First-principles data

| Compound | Space group | Case | Method | Remark | Result | expt. |
|---|---|---|---|---|---|---|
| Rh2CuAl | I4/mmm | on the lattice of Pt2CuAl | DFT-PBEsol | - | lowest zone-center optical phonon frequency (negative if imaginary) 115.0 1/cm | - |
| AlZn3GaSe6 | R3m | lattice parameters set to ScZn3GaSe6 values | r²SCAN+D3(BJ) | - | avg. NN distance rNN 2.451 angstrom; mean bond length between the Al site and its 6 nearest neighbours 2.630 angstrom | - |
| NaK2Cl3 | I4/mmm | - | DFT (LDA) | - | E_f -2.05 eV atom⁻¹ | - |
| VCrNi8 | P4/m | +2.4% isotropic strain within the (001) plane | DFT (r2SCAN) | - | a-axis lattice constant 5.686 angstrom; unit-cell parameter c 3.341 angstrom; density ρ 8.800 g/cc; avg. NN distance rNN 2.442 angstrom; minimum first-shell coordination distance d_min of Cr 2.433 angstrom; distance from chromium to the furthest atom in its first coordination sphere 2.543 angstrom | - |
| LiCa2NTe | P4/mmm | - | DFT (r2SCAN) | - | E_f -1.28 eV atom⁻¹ | - |
| Ba2ZnO2Cl2 | C2/m | - | DFT (r2SCAN) | without LO-TO splitting | highest optical phonon frequency at Γ 713 1/cm | - |
| Ag6SbAsO8 | P23 | - | MACE-MPA-0 (machine-learned potential) | - | mean atomic volume 15.7 Å³ per atom | - |
| Sc2ZnSnO6 | R3 | -1% uniaxial strain parallel to [0001] | DD-r²SCANH | - | calculated lowest direct bandgap 5.895 eV | - |
| Ba2Cu2STeSe | Cm | +2% biaxial strain parallel to (001), zero out-of-plane strain | DFT-PBEsol | - | lowest zone-center optical phonon frequency (negative if imaginary) 38.95 1/cm | - |
| InTe | R-3m | -2.4% isotropic strain within the (0001) plane | PBE0 | - | calculated band gap 1.71 eV | unstrained InTe (I4/mcm): band gap 0.22 eV (polycrystal, optical absorption) |
| SnH4 | C2/c | under 3 GPa | DD-RSH-CAM | - | calculated band gap 6.03 eV | - |
| PbHg4Te3Se2 | C2/m | - | DFT (r2SCAN) | - | density ρ 9.354 g/cc; avg. NN distance rNN 2.920 angstrom; a-axis lattice constant 14.24 angstrom; cell parameter along the b axis 4.318 angstrom; unit-cell parameter c 10.43 angstrom; angle β between the conventional lattice vectors a and c 120.9 degrees | - |
| wurtzite BAs | - | under 16 GPa | DD-RSH-CAM | - | calculated band gap 1.63 eV | BAs (zincblende, F-43m) at ambient pressure: band gap 1.83 eV (single crystal, UV-Vis transmission) |
| Ca3Hf2ZrSb6 | Cm | - | hybrid DFT (HSE06) | - | calculated band gap 0.00 eV | - |
| Ge2Sn3 | R3m | +4.5% biaxial strain in the (0001) plane, other dimensions held | PET-OMAD-S (machine-learned potential) | without LO-TO splitting | highest optical phonon frequency at Γ 203 1/cm | - |
| Ti4SbN2S | P-6m2 | - | DFT (LDA) | - | D(E) averaged from about 0.2 eV below to about 0.2 eV above EF 0.504 states/eV per atom | - |